DFT results

Q: What does r2SCAN give for CaAl₂TaS₆ (space group P6₃/mcm, #193)?
A: The highest magnetic moment on any atom is 0.49 μ_B, the μ0M is 0.05 T, the absolute value of the spin polarization at EF is 100 % and the energy gain of the FM state over the most stable alternative spin configuration is 16 meV per magnetic atom.

When Mn4FeSiB2 (I4/mcm) is measured, the saturation moment per atom is 0.8759 μB (polycrystal, 5 K, SQUID magnetometry).
Q: What does r2SCAN give for Mn₄FeSiB₂ (space group I4/mcm, #140)?
A: The highest magnetic moment on any atom is 2.39 μ_B, the μ0M is 1.61 T, the absolute value of the spin polarization at EF is 3 % and the energy gain of the FM state over the most stable alternative spin configuration is 42 meV per magnetic atom.